Calculations on WC-type MoN in P-6m2 with PBE yield an average volume per atom of 10.3 Å^3/atom. In experiments on MoN (P63mc), the volume is 10.01 Å³/atom (diffraction).

With PBE, we obtain for corundum-type In₂O₃ (+3.6% (0001) biaxial strain, out-of-plane dimension fixed) a mean nearest-neighbour distance of 2.219 Å, a minimum first-shell distance around O of 2.219 Å and a first-shell O bond distance (max.) of 2.339 Å.

Calculations on Mg2ZnO3 in P-3m1 (+1.2% biaxial strain in the (0001) plane) with r²SCAN+D4 yield a strain energy of 3.263 meV/atom and a direction-averaged in-plane stress σip (positive for tension) of 4.576 GPa.

Calculations on LaLi6Sc in R-3m with PBEsol yield an average volume per atom of 22.5 Å^3/atom.